Formula & Space group & System & Theory & Remark & Result & experimental value \\
\hline
(110)-oriented zinc blende ZnS surface & - & 3.9 Å slab & LDA & - & EA 3.56 eV & electron affinity 3.8 eV ((110) face, photoemission ionisation energy minus band gap) \\
YNbO4 (yttrium orthoniobate) & P2/c & (001) surface plane, 7.9 Å slab & PBE & doubtful: it includes the strain energy of another functional's geometry & E_surf 0.82 J m⁻² & - \\
Al5GeH18 & Cm & middle pair & PBEsol & - & binding energy E_b of the defect pair (negative for attraction) -0.593 eV & - \\
Ag3In2BiO6 & C2/m & - & revPBE+D3(BJ) & - & volume per atom 16.0 Å³ per atom & - \\
SnHfO3 & R-3 & nanosheet, 2-layer slab & HSE06@PBE & - & theoretical direct band gap 4.371 eV & - \\
MnPtSb & F-43m & - & PBE & - & magnetic moment 1.34 μB per atom & saturation moment per atom 1.38 μB \\
NaScHgCd & P4mm & Na_Cd⁰ center, supercell of 32 atoms & PBEsol & - & D(E) averaged from about 0.4 eV below to about 0.4 eV above E_F 0.705 states/eV per atom & - \\
(10-10)-oriented ordered Si0.5Ge0.5 surface & R-3m & H-terminated 3.4 Å slab & PBE & - & EA 2.98 eV & - \\
(11-20)-oriented RbBa2PCl2 surface & P-6m2 & 6.7 Å slab & PBE0@PBE & - & theoretical direct band gap 1.745 eV & - \\
ordered MoS1.5Se0.5 & P2_1/m & nanosheet, 2-layer slab & r2SCAN+D3(BJ) & - & nearest-neighbor distance averaged over all atoms 2.419 Å; vertical distance between the top and bottom atoms 9.569 Å; mean layer spacing 6.209 Å & - \\
(11-20)-oriented AgAl surface & R-3m & 8.8 Å slab & PBEsol & - & electron work function 4.47 eV & - \\
(11-20)-oriented Ge3C surface & P3m1 & 5.4 Å slab & PBE & - & D(E) averaged from about 0.2 eV below to about 0.2 eV above E_F 0.262 states/eV per atom & - \\
(001)-oriented CrB-type ZrNi surface & - & 8.1 Å slab & r²SCAN & doubtful: it includes the strain energy of another functional's geometry & E_surf 2.05 J m⁻² & - \\
(10-11)-oriented hexagonal diamond elemental silicon surface & P6_3/mmc & H-terminated 10.3 Å slab & PW91 & - & EA 3.84 eV & - \\
ordered Sc0.375Ga0.25Al0.375N & Pm & - & PET-OMat-S (machine-learned potential) & - & formation energy per atom -1.26 eV per atom & - \\
cubic SrF2 & Fm-3m & (111) surface, 16.6 Å film & PW91 & - & EA 0.68 eV & - \\
FePtNi2 & P-6m2 & - & SevenNet-l3i5 (machine-learned potential) & without LO-TO splitting & maximum zone-center phonon frequency (no LO-TO splitting) 331 cm-1 & - \\
(001)-oriented MnFe2CoNi2 surface & P2/m & 6.1 Å slab & LDA (VWN) & doubtful: it includes the strain energy of another functional's geometry & E_surf 2.42 J m⁻² & - \\
(0001)-oriented omega-phase titanium surface & - & 12.1 Å slab & PBEsol & - & D(E) averaged from about 0.2 eV below to about 0.2 eV above E_F 0.966 states/eV per atom & - \\
(010)-oriented Hf2VCN2 surface & Imm2 & 8.9 Å slab & PBEsol & not the ground state; doubtful & D(E) averaged from about 0.2 eV below to about 0.2 eV above E_F 0.361 states/eV per atom & - \\
TaNb2BiO10 & Amm2 & Mo_Nb center (site 1 of 2), site fraction 1/4 & PBE & - & a-axis lattice constant 7.228 Å; b-axis length 7.359 Å; unit-cell edge length c 9.611 Å; avg. dopant–NN distance (5 neighbors) 1.864 Å; per-atom volume change ΔV/V_0 0.818 % & - \\
(010)-oriented Hf2ZrC3 surface & Immm & 4.6 Å slab & PBEsol & - & E_surf 2.03 J m⁻² & - \\
Zr2HfSiO8 & Cmm2 & V_Zr⁰ center (site 2 of 2), supercell of 24 atoms & PBE & - & avg. 1NN radial relaxation around the defect (+ outward, − inward) 0.148 Å; largest displacement of a host atom 0.214 Å & - \\
ordered Sn0.5Ge0.5Se & Pmc2_1 & nanosheet, 2-layer slab & rev-vdW-DF2 & doubtful & VBM depth below vacuum 4.92 eV & - \\